Computed values

[SevenNet-0 (machine-learned potential)] Zr3Pd2NiAl3 (space group P-62m) (remark: doubtful: it relaxed to a cell whose proportions differ from the given one's by over 8%): volume = 17.4 Å3/atom
[optB86b-vdW] NiSn₄ (space group P3₁21, #152): N(E) within ~0.4 eV of EF = 0.453 states/eV per atom
[DFT (LDA)] TaNi3AlGa (space group P4mm): N(E) within ~0.2 eV of EF = 0.683 states/eV per atom
[r2SCAN+D3(BJ)-ATM] C₂₆H₁₆O₂ (space group P2₁/c, #14), (010)-plane biaxial strain: +3%, cell clamped out of plane: calculated smallest valence-to-conduction band gap at the same k-point = 2.088 eV
[DFT-HSE06] Na₂PbBr₄ (space group C2/m, #12): volume = 33.7 Å3/atom
[DFT (LDA)] BaSrLi₂P₂ (space group P-3m1, #164): lowest optical phonon frequency at Γ (imaginary shown as negative) = 79.25 cm-1
[DFT (LDA)] L10 NiFe (space group P4/mmm), +2.25% uniaxial strain along [110]: total magnetic moment per atom = 1.46 μ_B/atom [experiment: unstrained NiFe (alloy, Fm-3m): saturation moment per atom 1.64 μB (magnetic induction)]
[DFT-r2SCAN] Ti₂WCo₃AlGe₂ (space group Pm, #6) (remark: doubtful): volume = 13.5 Å3/atom
[DFT-PBEsol] TaCu₂ (space group Fd-3m, #227), (110) biaxial strain, ε = +0.8%: N(E) within ~0.2 eV of EF = 1.735 states/eV per atom, E_strained − E_unstrained = 1.351 meV/atom, mean in-plane stress σ∥ (positive = tensile) = 2.072 GPa
[rev-vdW-DF2] Ta₃AsS₆ (space group P2₁/m, #11): ΔEf = -0.79 eV atom⁻¹
[DFT-r2SCAN] AuSn (space group Pm-3m, #221): volume = 21.8 Å3/atom [experiment: AuSn (P63/mmc): volume 22.35 Å³/atom (diffraction)]
[rVV10] C₂H₃AuClN (space group P2₁/m, #11), under 2 GPa (remark: without LO-TO splitting): highest phonon wavenumber at q = 0 (without LO–TO splitting) = 3036 cm-1
[DFT-r2SCAN] TiCo₆Ge₆ (space group P6/mmm, #191), -1% strain applied along the [11-20] axis: volume = 12.5 Å3/atom
[DFT-PBEsol] ScTaRuIn (space group P4mm, #99), lattice fixed to that of ScZrRuIn: calculated bandgap energy = 0.00 eV
[DFT-PBEsol] TiGe₃ (space group Cmcm, #63), lattice fixed to that of ScGe₃: N(E) within ~0.2 eV of EF = 0.457 states/eV per atom
[MACE-MPA-0 (machine-learned potential)] RuPd₄IrSi₃ (space group Amm2, #38): bulk modulus B0 = 199 GPa
[DFT-PBEsol] Sc₂MnNi₃ (space group Cmmm, #65), +0.8% strain applied along the [001] axis: volume = 14.0 Å3/atom
[DFT (LDA)] Mg₄MnPd₅ (space group P4/mmm, #123) (remark: not the ground state; doubtful): N(E) within ~0.2 eV of EF = 0.352 states/eV per atom
[DFT-PBEsol] SrHfPb₂O₆ (space group F-43m, #216): median photon energy of the optical transitions = 6.156 eV
[SG4] K₂BaSiSe₄ (space group I-42m, #121): hole eff. mass (directional harmonic avg.) = 1.012 m_e
[PET-MAD-S 1.6 (machine-learned potential)] Rb₂PdH₆ (space group Fm-3m, #225): volume = 17.0 Å3/atom
[DFT-r2SCAN] Cu2ZnSiS4 (space group Pmn21): conduction-band effective mass = 0.26 m_e
[PBEsol+DMFT] CaFeNiSi₂ (space group I-4m2, #119): max. long-lived d moment (PM state) = 0.308 Bohr magnetons, max. d-shell μ_inst = 1.717 Bohr magnetons, quasiparticle mass enhancement factor m*/mb = 1.300
[WC] KTlCdSnS₄ (space group I222, #23): calculated smallest valence-to-conduction band gap at the same k-point = 2.501 eV
[PET-OMat-S (machine-learned potential)] Co₂Pt₆Ni (space group Fmmm, #69): G_Hill = 86.71 GPa, E_VRH = 227.8 GPa, Voigt-Reuss-Hill Poisson ratio ν_VRH = 0.313, polycrystalline longitudinal elastic wave velocity vl = 4.262 km s⁻¹, polycrystalline transverse sound velocity = 2.222 km s⁻¹, Debye temperature from elastic constants = 306.0 K
[DFT-r2SCAN] CoCuAl₂ (space group I4/mmm, #139), -2% strain applied along the [110] axis: N(E) within ~0.2 eV of EF = 0.464 states/eV per atom, E_strained − E_unstrained = 2.314 meV/atom, uniaxial tensile stress (negative in compression) = -2.897 GPa
[DFT-r2SCAN] AsTe (space group Fm-3m), -1% uniaxial strain along [001]: volumetric mass density = 6.581 g/cm^3, average nearest-neighbor distance ⟨dNN⟩ = 2.922 angstrom, shortest center-to-vertex distance in the As coordination polyhedron = 2.922 angstrom, longest As–X distance (X = first-shell neighbor) = 2.957 angstrom, average lateral strain = 0.175 %
[r2SCAN+rVV10] C₃₂H₂₂O₂ (space group P2₁/c, #14), under 2 GPa: calculated bandgap energy = 1.66 eV
[DFT-PBEsol] Cu₂ZnSi₂ (space group C2/m, #12): N(E) within ~0.2 eV of EF = 0.289 states/eV per atom
[DFT-HSE06] KRbU₂O₆ (space group Fm-3m, #225), uniaxial ε_[111] = +3%, ε⊥ = 0 (remark: doubtful: the result may have an error that comes from the set-up or the analysis): median photon energy of the optical transitions = 10.16 eV
[DFT-PBEsol] Cu₂ZnIn₂Se₅ (space group Cm, #8), lattice fixed to that of Cu₂CdIn₂Se₅: bulk modulus B0 = 50 GPa
[SevenNet-0 (machine-learned potential)] TaCoGe₂ (space group P4/nmm, #129): G_Hill = 53.48 GPa, E_VRH = 146.6 GPa, C11 = 234.0 GPa, C12 = 179.6 GPa, C13 = 159.2 GPa, C33 = 237.0 GPa